Crystal, Symmetry, System, Method, Remark, Result, experimental value
ordered NiGe0.5Si0.5, "Pmn21, No. 31", -, WC, -, D(E) averaged from about 0.2 eV below to about 0.2 eV above E_F 0.311 states/eV per atom, -
ordered Ti2In0.5Al0.5O, "P-6m2, No. 187", "(10-10)-plane biaxial strain: +1.6%, cell clamped out of plane", PBEsol+U, -, D(E) averaged from about 0.2 eV below to about 0.2 eV above E_F 0.685 states/eV per atom, -
ordered NiGe0.25Si0.75, "R3, No. 146", -, MACE-MPA-0 (machine-learned potential), -, single-crystal elastic constant C44 47.75 GPa, -
Cd4Zn2S3Se3, P3m1, -, PET-OMat-S (machine-learned potential), -, G_Hill 18.57 GPa; Young's modulus E in the Hill approximation 49.67 GPa; single-crystal elastic constant C11 74.08 GPa; single-crystal elastic constant C12 40.08 GPa; single-crystal elastic constant C13 34.02 GPa; single-crystal elastic constant C33 96.60 GPa, -
Te, Pmc21, -, DFT (PBEsol), doubtful, D(E) averaged from about 0.2 eV below to about 0.2 eV above E_F 0.545 states/eV per atom; average band velocity magnitude at E_F 12.12 10⁵ m/s, -
ordered Zn0.25Cd0.75Se, "I-42m, No. 121", -0.8% strain applied along the [110] axis, PBE+D3(BJ), -, lattice constant a 6.384 Å; lattice constant c 9.198 Å; density ρ 6.365 g/cc; mean nearest-neighbour distance 2.619 Å; shortest Zn–X distance (X in the first shell) 2.556 Å; maximum distance from Zn to its first-shell neighbors 2.564 Å, -
NiCoSrBaO5, "Pmmm, No. 47", -, DFT-LDA, -, cell volume per atom 12.1 Å³ per atom, -
TiZrHfN3, "P3m1, No. 156", -, DFT (r2SCAN), -, lattice constant a 3.158 Å; lattice constant c 7.692 Å; density ρ 8.989 g/cc; mean nearest-neighbour distance 2.204 Å, -
K4SbVO6, "P3, No. 143", -, MACE-MPA-0 (machine-learned potential), -, cell volume per atom 17.5 Å³ per atom, -
PbCdCu2O4, "P4mm, No. 99", -, rev-vdW-DF2, -, net magnetization 0.02 Bohr magnetons per atom, -
Ti2N2O, "Cmc21, No. 36", -2% isotropic strain within the (100) plane, rSCAN, -, cell volume per atom 16.0 Å³ per atom, -
Cu3NaO2, "R-3m, No. 166", -, SevenNet-l3i5 (machine-learned potential), without LO-TO splitting, highest-frequency Γ mode without LO–TO splitting 545 1/cm, -
ordered InP0.25As0.5Sb0.25, "Amm2, No. 38", -, DFT (PBE), -, density ρ 5.191 g/cc; mean nearest-neighbour distance 2.657 Å; lattice constant a 4.413 Å; cell length b 8.844 Å; lattice constant c 12.49 Å; average In-site bond length (4 nearest neighbors) 2.707 Å, -
TaWCo6, P4/mmm, on the lattice of TaWRu6, DFT (r2SCAN), -, mean nearest-neighbour distance 2.700 Å; average Co-site bond length (12 nearest neighbors) 2.729 Å, -
CsRbLu2Se4, P1, -, PBE+D3(BJ), doubtful, electron effective mass m* 0.47 m_0, -
anti-CdI2-type tantalum hemicarbide, -, +1.2% isotropic strain within the (0001) plane, DFT (PBEsol), -, computed band gap 0.00 eV, "unstrained Ta2C (P-3m1): band gap = 0 eV (a metal, no gap)"
AlMo2WN4, "Cm, No. 8", +0.75% isotropic strain within the (001) plane, MACE-MPA-0 (machine-learned potential), -, cell volume per atom 12.0 Å³ per atom, -
PdCoOSe, R3m, -, DFT (PBE), -, lattice constant a 3.174 Å; lattice constant c 20.00 Å; density ρ 7.431 g/cc; mean nearest-neighbour distance 2.086 Å, -
CuNaClBr, "R3m, No. 160", -, DFT (PBE), doubtful, density ρ 3.707 g/cc; mean nearest-neighbour distance 2.597 Å; average Cu-site bond length (6 nearest neighbors) 2.773 Å, -
CoAl, R-3m, -, DFT-LDA, doubtful, cell volume per atom 11.5 Å³ per atom, -
Pb2CrReO6, Fm-3m, -, DFT (r2SCAN), -, D(E) averaged from about 0.2 eV below to about 0.2 eV above E_F 0.632 states/eV per atom; spin polarisation of the electronic states near the Fermi level 39.01 %; maximum local spin moment 2.557 μ_B, -
HfTi2SrO6, "P4/mmm, No. 123", -, DFT (PBE), -, D(E) averaged from about 0.2 eV below to about 0.2 eV above E_F 0.450 states/eV per atom, -
cubic tin dioxide, "Pa-3, No. 205", at a pressure of 4 GPa, rigid-ion Morse (force field), -, cell volume per atom 10.9 Å³ per atom, SnO2 (P42/mnm) at ambient pressure: volume = 11.92 Å³/atom (diffraction)
ZnSe (zinc selenide), "P63mc, No. 186", in the ZnS lattice, DFT (PBE), -, bulk elastic modulus 108 GPa, "unstrained ZnSe (F-43m): bulk modulus = 64.9 GPa (polycrystal, ultrasonic pulse-echo overlap)"
InSbNAs, "P3m1, No. 156", -, DFT-LDA, doubtful, D(E) averaged from about 0.2 eV below to about 0.2 eV above E_F 0.061 states/eV per atom, -
hexagonal close-packed zinc, -, -, DFT (PBE), -, D(E) averaged from about 0.2 eV below to about 0.2 eV above E_F 0.195 states/eV per atom; average band velocity magnitude at E_F 14.62 10⁵ m/s, -
Cu2AgNi3Ge2, "Pmm2, No. 25", -, revPBE, -, E_form 0.01 eV per atom, -
Cl (chlorine), "Cmce, No. 64", -, PBE+D3(BJ), -, density ρ 2.034 g/cc; mean nearest-neighbour distance 2.271 Å; lattice constant a 4.371 Å; cell length b 13.71 Å; lattice constant c 3.865 Å; average Cl-site bond length (3 nearest neighbors) 2.763 Å, "density = 2.09 g/cm³ (solid, 113 K, macroscopic), a = 6.223, b = 4.456, c = 8.178 Å (100 K, diffraction, on the paper's own axes)"
ordered PbZr0.5Ti0.5O3, "Fm-3m, No. 225", -, hybrid DFT (HSE06), -, computed E_g^dir 3.990 eV, -
Mo (molybdenum), "Im-3m, No. 229", -, DFT (PBEsol), -, lattice constant a 3.131 Å; density ρ 10.38 g/cc; mean nearest-neighbour distance 2.711 Å; closest interatomic contact involving molybdenum 2.711 Å, "a = 3.146 Å (X-ray powder camera), density = 10220 kg/m³ (>99% pure)"
ordered LiGa0.5Al1.5, "Pmmm, No. 47", -, PBE+D3(BJ), -, E_form 0.12 eV per atom, -
ordered AgCl0.5Br0.5, "P4/nmm, No. 129", -, DFT (PBE), -, minimum optical phonon frequency ω_min at the Γ point (imaginary modes negative) 23.25 1/cm, -